Computed values

| Crystal | Space group | Case | Theory | Result | lab value |
|---|---|---|---|---|---|
| BaB₂O₃F₂ | P31m, No. 157 | constrained to the PbB₂O₃F₂ lattice | HSE06+BSE | binding energy of the lowest direct exciton 1.158 eV; energy of the lowest bright exciton 8.770 eV; refractive index at 589 nm with excitons 1.759 | - |
| In2GaN3 | P-4m2 | - | vdW-DF3-opt2 | energy of formation -0.18 eV per atom | - |
| SnRb₂Se₂O₈ | R-3m, No. 166 | - | SevenNet-l3i5 (machine-learned potential) | bulk modulus 33 GPa | - |
| BaFe2Si | P63/mmc | - | GGA-PBEsol | lowest optical phonon at the zone centre (negative if imaginary) 31.70 cm⁻¹ | - |
| VTlF₈ | Amm2, No. 38 | uniaxially strained by -1% along [001] | BEEF-vdW | mean electron mass 0.57 electron masses | - |
| AlCuAgNi | Pmmm, No. 47 | - | LAK | density of states within about 0.2 eV of the Fermi level 0.410 states/eV per atom; mean Fermi velocity 6.082 10⁵ m/s | - |
| IrSn | Pm-3m | - | r²SCAN | volume 17.4 Å³ per atom | IrSn (P63/mmc): volume 19.05 Å³/atom (diffraction) |
| Tl2LiMnH6 | P-3m1 | - | GGA-PBEsol | orbital moment of the most magnetic element -0.008 μB; Poisson's ratio (Hill average) 0.302; longitudinal speed of sound in a polycrystal 2.228 km/s; transverse speed of sound in a polycrystal 1.186 km/s; elastic Debye temperature 174.4 K | - |